{"compound": "tetragonal AgLa2Y", "space_group": "I-4m2", "system": "same cell size and shape as MgLa2Y", "method": "mBEEF", "average band velocity magnitude at E_F [10⁵ m/s]": 2.340}
{"compound": "tetragonal CuAg2VTe4", "space_group": "P-42m", "method": "PET-OMAD-S (machine-learned potential)", "remark": "doubtful: the cell and its end members may not have kept one structure", "mixing energy relative to Cu3VTe4 and Ag3VTe4 in the P-43m structure [meV per atom]": -1.924}
{"compound": "tetragonal MgHgSe2", "space_group": "P4/mmm", "method": "DFT (LDA)", "volume per atom [Å³/atom]": 21.3}
{"compound": "Ni2In-type Mg2Sn", "space_group": "P63/mmc", "method": "PBEsol+D3", "volume per atom [Å³/atom]": 22.6, "lab value": "Mg2Sn (Fm-3m): volume 25.80 Å³/atom (diffraction)"}
{"compound": "tetragonal TiMo3", "space_group": "P4/mmm", "method": "PET-OMAD-S (machine-learned potential)", "remark": "without LO-TO splitting", "highest optical phonon frequency at Γ [cm⁻¹]": 300}
{"compound": "MgRh2ZnGa2", "space_group": "P-3m1", "method": "DFT-PBEsol", "calculated E_gap [eV]": 0.00}
{"compound": "Sc2ZnC", "space_group": "P63/mmc", "method": "BEEF-vdW", "DOS near E_F (about ±0.2 eV) [states/eV per atom]": 0.958}
{"compound": "AgSn2", "space_group": "I4/mcm", "method": "DFT-PBEsol", "ρλ along the c-axis [10⁻¹⁶ Ω m²]": 10.10}
{"compound": "monoclinic Sr3CaHg8", "space_group": "Cm", "method": "DFT-HSE06", "calculated E_gap [eV]": 0.00}
{"compound": "orthorhombic Rb2Li2ZrTe4", "space_group": "C222", "method": "PET-OMAD-S (machine-learned potential)", "formation energy [eV atom⁻¹]": -0.99}
{"compound": "MoSi2-type Ti2Pd", "system": "-3% (100) biaxial strain", "method": "MS-B86bl", "DOS near E_F (about ±0.2 eV) [states/eV per atom]": 0.646, "average band velocity magnitude at E_F [10⁵ m/s]": 4.081, "E_strain [meV per atom]": 22.20, "mean in-plane stress (negative in compression) [GPa]": -7.067}
{"compound": "tetragonal AgPdSn2", "space_group": "P4/mmm", "method": "BLYP", "formation energy [eV atom⁻¹]": -0.02}
{"compound": "CsCl-type TiCo", "system": "applied [001]–[110] shear of +4.5%", "method": "DFT-PBEsol", "net magnetic moment μ [μB/atom]": 0.39}
{"compound": "tetragonal SrMgPtGe2", "space_group": "I-4m2", "system": "+1.5% (001) biaxial strain", "method": "HSE12", "volume per atom [Å³/atom]": 20.8}
{"compound": "cubic AuZnIn", "space_group": "F-43m", "method": "PET-OMAD-S (machine-learned potential)", "incompressibility [GPa]": 81}
{"compound": "Y3PdZn3Si2", "space_group": "P-62m", "method": "DFT-r2SCAN", "calculated E_gap [eV]": 0.00}